WC run on Ca3SeC3 (space group P-6m2, no. 187) finished: c33 = 131.1 GPa, c44 = 27.17 GPa, Poisson's ratio (Voigt–Reuss–Hill average) = 0.291, polycrystalline longitudinal sound velocity = 5.882 km s⁻¹, S-wave velocity of the polycrystalline material = 3.193 km s⁻¹, Debye temperature from elastic constants = 401.0 K
DFT (LDA) run on AlB2-type MgB2 (space group P6/mmm) finished: c33 = 270.0 GPa, c44 = 81.09 GPa, maximum zone-centre phonon frequency ω_max of the modelled cell = 777.4 1/cm, Poisson's ratio (Voigt–Reuss–Hill average) = 0.186, polycrystalline longitudinal sound velocity = 10.95 km s⁻¹, S-wave velocity of the polycrystalline material = 6.800 km s⁻¹ [lab value: Poisson's ratio = 0.183 (ceramic, resonant ultrasound spectroscopy)]
DFT-PBEsol run on ZnCd2STe2 (space group I-4m2) finished: c33 = 64.67 GPa, c44 = 24.39 GPa, Poisson's ratio (Voigt–Reuss–Hill average) = 0.341, polycrystalline longitudinal sound velocity = 3.653 km s⁻¹, S-wave velocity of the polycrystalline material = 1.797 km s⁻¹, Debye temperature from elastic constants = 195.9 K
DFT-PBEsol run on Nb2NiAl3 (space group P63/mmc, no. 194) finished: c33 = 313.2 GPa, c44 = 112.0 GPa, Poisson's ratio (Voigt–Reuss–Hill average) = 0.225, polycrystalline longitudinal sound velocity = 7.188 km s⁻¹, S-wave velocity of the polycrystalline material = 4.284 km s⁻¹, Debye temperature from elastic constants = 577.8 K
hybrid DFT (HSE06) run on Ta8NiSi3 (space group P422, no. 89) finished: c33 = 408.5 GPa, c44 = 156.5 GPa, Poisson's ratio (Voigt–Reuss–Hill average) = 0.247, polycrystalline longitudinal sound velocity = 5.514 km s⁻¹, S-wave velocity of the polycrystalline material = 3.197 km s⁻¹, Debye temperature from elastic constants = 420.3 K
DFT-PBEsol run on La3Ni2Au (space group P4/mmm, no. 123) finished: c33 = 102.2 GPa, c44 = 7.91 GPa, Poisson's ratio (Voigt–Reuss–Hill average) = 0.415, polycrystalline longitudinal sound velocity = 3.142 km s⁻¹, S-wave velocity of the polycrystalline material = 1.200 km s⁻¹, Debye temperature from elastic constants = 143.4 K
DFT-PBEsol run on Ta4ZnGeC2 (space group P-6m2) finished: c33 = 284.3 GPa, c44 = 147.2 GPa, Poisson's ratio (Voigt–Reuss–Hill average) = 0.276, polycrystalline longitudinal sound velocity = 5.150 km s⁻¹, S-wave velocity of the polycrystalline material = 2.864 km s⁻¹, Debye temperature from elastic constants = 394.1 K
DFT-PBEsol run on YGa2Si2 (space group P-3m1, no. 164) finished: c33 = 114.9 GPa, c44 = 56.25 GPa, unscreened plasma energy averaged over polarisation directions = 4.805 eV, Drude plasma frequency for light polarized in the basal plane = 5.436 eV, intraband plasma frequency ωp (E ∥ c) = 3.186 eV, ρ × λ (directional average) = 18.65 10⁻¹⁶ Ω m²